[r2SCAN meta-GGA] CsKNa2Se2 in P4mm, no. 99: mass per unit volume = 3.293 g/cm³, average nearest-neighbor distance ⟨dNN⟩ = 3.143 Å, length of lattice vector a = 4.882 Å, c = 7.954 Å, average distance from the Se site to its 4 nearest neighbors = 2.929 Å
[HSE06 hybrid DFT] YSc5AlN7 in R3m, -1% uniaxial strain along [1-100]: cell volume per atom = 11.2 A^3/atom
[r2SCAN meta-GGA] Ti4RhPd in P4/mmm, no. 123, -2% equibiaxial strain in (001): lattice strain perpendicular to the (001) planes = 3.245 %
[DFT (PBEsol)] MgZr2Pd3 in P4/mmm: ħω_p (directional average) = 5.116 eV, unscreened plasma energy in the basal plane = 5.523 eV, Drude plasma energy ħω_p along the c axis = 4.187 eV, ρ0λ averaged over transport directions = 9.845 10⁻¹⁶ Ω m², resistivity–mean free path product in the basal plane = 8.317 10⁻¹⁶ Ω m², c-axis resistivity–mean free path product = 15.56 10⁻¹⁶ Ω m²
[r2SCAN meta-GGA] In3P2Sb in Imm2, no. 44: direction-averaged hole mass mh (harmonic mean) = 0.081 m₀
[MVS] YNbO4 in Cmmm, no. 65: computed band gap Eg = 2.95 eV [lab value: YNbO4 (monoclinic fergusonite, C2/c): band gap 4.55 eV (powder, UV-vis diffuse reflectance)]
[r2SCAN meta-GGA] Si5C3 in I-42m, no. 121, uniaxial strain ε = +1.5% along [001]: average lateral strain = -0.363 %
[PET-OMAD-S (machine-learned potential)] SrBiAsO6 in P312, +1.2% biaxial strain in the (0001) plane (remark: without LO-TO splitting): highest-frequency Γ mode without LO–TO splitting = 622 1/cm
[PET-OMat-S (machine-learned potential)] TiSi4C5 in Cm, no. 8 (remark: without LO-TO splitting): highest-frequency Γ mode without LO–TO splitting = 946 1/cm
[DFT (PBEsol)] NiAlSn in F-43m, no. 216: cell volume per atom = 16.9 A^3/atom
[r2SCAN meta-GGA] Cs2PuCl6 in P-3m1, no. 164: formation energy from the elements = -2.30 eV/atom [lab value: formation enthalpy -1982 kJ/mol (298.15 K, selected value of the NEA critical review)]
[r2SCAN meta-GGA] GaAl3P3Sb in Cm, no. 8: formation energy from the elements = -0.49 eV/atom
[MACE-MPA-0 (machine-learned potential)] CaPtGa6 in P4/mmm (remark: without LO-TO splitting): highest-frequency Γ mode without LO–TO splitting = 229 1/cm
[r2SCAN+D3(BJ)-ATM] La2O3 in Pnma, no. 62: lowest Γ-point phonon frequency excluding acoustic modes (imaginary reported as negative) = 41.60 1/cm, mean high-frequency relative permittivity = 4.718, direction-averaged n(0) = 2.172 [lab value: La2O3 (P-3m1): electronic permittivity 4 (refractive index squared); La2O3 (phase not stated): refractive index 1.88 (at 525 nm, approximate, for 500-550 nm)]
[DFT (PBEsol)] TaV2Mo5 in I4/mmm, no. 139: bulk modulus = 252 GPa
[DFT (PBEsol)] K2AuBr3Cl in Amm2: transverse acoustic velocity vT in polycrystalline form = 1.294 km/s, Debye temperature from elastic constants = 135.1 K